Calculated properties

1. LaOsSi₃ in I4mm: r²SCAN unscreened plasma frequency 4.1 eV, RMS Fermi speed 0.54 ×10⁶ m/s, N(EF) for both spins 0.41 per eV per atom, electron–phonon coupling constant λ 0.53, transport electron-phonon coupling constant 0.54, phonon energy ħω where cumulative λtr(ω) reaches λtr/2 19 meV
2. GaGeHf₄ in I422: PBEsol + SOC unscreened plasma frequency 3.5 eV, RMS Fermi speed 0.37 ×10⁶ m/s, logarithmic average phonon frequency ω_log 14 meV, root-mean-square phonon energy ħω_2 weighted by electron–phonon coupling 15 meV, product λ⟨ω²⟩ of electron-phonon coupling strength and mean-square phonon energy 81 meV², λ-weighted median phonon energy 13 meV
3. Pt₂RhSn in P4/mmm: PBEsol + SOC unscreened plasma frequency 3.4 eV, RMS Fermi speed 0.30 ×10⁶ m/s, N(EF) for both spins 0.74 per eV per atom, electron–phonon coupling constant λ 0.38, transport electron-phonon coupling constant 0.41, phonon energy ħω where cumulative λtr(ω) reaches λtr/2 12 meV
4. YRh4B4 in P42/nmc: r²SCAN unscreened plasma frequency 3.8 eV, RMS Fermi speed 0.36 ×10⁶ m/s, N(EF) for both spins 0.50 per eV per atom, electron–phonon coupling constant λ 1.04, transport electron-phonon coupling constant 1.07, phonon energy ħω where cumulative λtr(ω) reaches λtr/2 15 meV; vs experimental value: electron–phonon coupling constant = 0.69 (by McMillan's formula, from Tc and Debye temperature)
5. half-Heusler MgPdSb in F4̄3m: r²SCAN unscreened plasma frequency 6.3 eV, RMS Fermi speed 0.89 ×10⁶ m/s, logarithmic average phonon frequency ω_log 13 meV, root-mean-square phonon energy ħω_2 weighted by electron–phonon coupling 16 meV, product λ⟨ω²⟩ of electron-phonon coupling strength and mean-square phonon energy 97 meV², λ-weighted median phonon energy 15 meV
6. ordered Zr₀.₇₅Ti₀.₂₅N in R3̄m: r²SCAN unscreened plasma frequency 7.0 eV, RMS Fermi speed 0.79 ×10⁶ m/s, logarithmic average phonon frequency ω_log 29 meV, root-mean-square phonon energy ħω_2 weighted by electron–phonon coupling 37 meV, product λ⟨ω²⟩ of electron-phonon coupling strength and mean-square phonon energy 1200 meV², λ-weighted median phonon energy 26 meV
7. Ir₈Ni in I4/mmm: PBEsol + SOC unscreened plasma frequency 5.3 eV, RMS Fermi speed 0.37 ×10⁶ m/s, N(EF) for both spins 1.10 per eV per atom, electron–phonon coupling constant λ 0.44, transport electron-phonon coupling constant 0.45, phonon energy ħω where cumulative λtr(ω) reaches λtr/2 18 meV
8. In₂Zr in I4₁/amd: r²SCAN plasma frequency along the a axis 3.7 eV, ωp (E ∥ c) 3.2 eV
9. AlNb₆Te in Pm3̄: PBEsol + SOC unscreened plasma frequency 2.8 eV, RMS Fermi speed 0.18 ×10⁶ m/s, N(EF) for both spins 1.62 per eV per atom, electron–phonon coupling constant λ 1.36, transport electron-phonon coupling constant 1.47, phonon energy ħω where cumulative λtr(ω) reaches λtr/2 19 meV
10. C16 Zr2Ni in I4/mcm: r²SCAN unscreened plasma frequency 3.1 eV, RMS Fermi speed 0.25 ×10⁶ m/s, N(EF) for both spins 1.03 per eV per atom, electron–phonon coupling constant λ 0.77, transport electron-phonon coupling constant 0.77, phonon energy ħω where cumulative λtr(ω) reaches λtr/2 14 meV
11. V2C in P-3m1: r²SCAN unscreened plasma frequency 2.7 eV, RMS Fermi speed 0.31 ×10⁶ m/s, logarithmic average phonon frequency ω_log 26 meV, root-mean-square phonon energy ħω_2 weighted by electron–phonon coupling 38 meV, product λ⟨ω²⟩ of electron-phonon coupling strength and mean-square phonon energy 250 meV², λ-weighted median phonon energy 29 meV
12. GaMg₂₃Y₆ in Fm3̄m: r²SCAN unscreened plasma frequency 2.5 eV, RMS Fermi speed 0.36 ×10⁶ m/s, logarithmic average phonon frequency ω_log 14 meV, root-mean-square phonon energy ħω_2 weighted by electron–phonon coupling 19 meV, product λ⟨ω²⟩ of electron-phonon coupling strength and mean-square phonon energy 90 meV², λ-weighted median phonon energy 16 meV